Simulation summary

| Crystal | Space group | Case | Theory | Remark | Valence band maximum below the vacuum level [eV] | experiment |
|---|---|---|---|---|---|---|
| (11-20)-oriented ordered Ga0.2Al0.8P surface | R3m, No. 160 | 7.8 Å thick | PBE+D3(BJ) | - | 5.77 | - |
| Sb2Te3 (antimony tritelluride) | - | atomically thin sheet | HSE06+D3(BJ) | - | 5.08 | - |
| diamond cubic Si | Fd-3m | (001) surface, 6.8 Å film, hydrogen-capped | r²SCAN | - | 5.47 | - |
| demicheleite-(I) (bismuth sulfide iodide) | - | (010)-oriented surface, 8.4 Å thick | PBE0@PBE | - | 7.11 | BiSI (Pnma): ionisation energy = 6.1 eV (approximate, BiOI contamination on sample surface) |
| ZrSe2 (zirconium(IV) selenide) | - | atomically thin sheet | RPBE | - | 5.63 | - |
| stishovite (silicon dioxide) | P42/mnm, No. 136 | (100)-oriented surface, 4.2 Å thick | PBE0@PBE | - | 10.67 | SiO2 (amorphous): ionisation energy = 9.4 eV |
| ZrS2 (zirconium(IV) sulfide) | P63/mmc, No. 194 | atomically thin sheet, 1-layer-thick film | PBE+D3(BJ) | - | 6.86 | ZrS2 (P-3m1): ionisation energy = 6.9 eV (single crystal, (001) face, photoemission threshold) |
| beta-Si3N4 | P63/m | (0001) surface, 5.8 Å film | PBEsol+D3(BJ) | - | 6.07 | - |
| (11-20)-oriented WZ indium(III) arsenide surface | - | 6.4 Å thick | GGA-PBE | - | 5.15 | InAs (F-43m): ionisation energy = 5.3 eV (photoemission threshold) |
| CrSBr (chromium sulfur bromide) | Pmmn, No. 59 | atomically thin sheet, 2-layer stack | HSE | - | 6.96 | - |
| (10-10)-oriented 4H-carborundum surface | - | H-passivated thin film, t = 10.7 Å | GGA-PBE | - | 4.99 | - |
| AlGaCl6 | - | Pb substituting for Ga in a sheet, 1 in 4 | PBE0@PBE | - | 7.70 | - |
| GeSb2Se4 | R3m, No. 160 | atomically thin sheet, 1-layer-thick film | rev-vdW-DF2 | doubtful | 5.04 | - |
| (10-10)-oriented 4H-zinc(II) selenide surface | - | 6.9 Å thick | DFT-LDA | - | 5.94 | ZnSe (F-43m): ionisation energy = 6.82 eV (vacuum-cleaved surface) |
| (11-20)-oriented ordered Sn0.25Ge0.75 surface | R3m, No. 160 | H-passivated thin film, t = 4.2 Å | GGA-PBE | - | 4.89 | - |
| ordered MoSe1.75S0.25 | - | atomically thin sheet | HSE | doubtful | 5.73 | - |
| HfGeO4 (hafnium germanate) | Cmmm, No. 65 | (010)-oriented surface, 10.0 Å thick | GGA-PBEsol | - | 7.08 | - |
| Bi2Te3 | R-3m | sheet, 3 layers | GGA-PBE | - | 4.89 | Bi2Te3 (R-3m): ionisation energy = 5.3 eV (photoemission threshold) |
| (010)-oriented ordered Mg0.5Zn0.5O surface | Cm, No. 8 | 4.9 Å thick | DFT-LDA | - | 5.85 | - |
| (110)-oriented rutile germanium oxide surface | - | 12.5 Å thick | PBEsol+D3(BJ) | - | 7.85 | - |
| (110)-oriented cubic scandium mononitride surface | - | 6.3 Å thick | RPBE | - | 2.91 | - |
| WSeTe | P-3m1 | sheet, 3 layers | rev-vdW-DF2 | doubtful | 4.37 | - |
| (100)-oriented theta-aluminium oxide surface | - | 17.4 Å thick | GGA-PBE | - | 6.84 | - |
| (100)-oriented NaScZn4N4 surface | P2/m, No. 10 | 11.5 Å thick | GGA-PBEsol | - | 3.68 | - |
| LiBiCl4 | C2/m, No. 12 | atomically thin sheet, 2-layer stack | DFT-LDA | - | 7.53 | - |
| (11-20)-oriented ordered AlP0.5Sb0.5 surface | R3m, No. 160 | 10.3 Å thick | GGA-PBE | - | 4.77 | - |
| In5GaSe3Te2S | - | atomically thin sheet | WC | doubtful | 5.47 | - |
| Hg2SeTe | P3m1 | (11-20) surface, 6.6 Å film | DFT-LDA | - | 5.48 | - |
| InGa5Te5Se | - | atomically thin sheet | r²SCAN | doubtful | 5.50 | - |
| Al5GaSe6 | - | atomically thin sheet | PBE+D3 | doubtful | 5.61 | - |
| ZrO2 (zirconium oxide) | P42/nmc, No. 137 | (100)-oriented surface, 3.6 Å thick | GGA-PBE | - | 6.10 | - |
| (10-10)-oriented wurtzite gallium(III) arsenide surface | P63mc, No. 186 | 3.5 Å thick | GGA-PBEsol | - | 5.32 | GaAs (F-43m): ionisation energy = 5.4 eV (clean surface prepared in UHV, approximate) |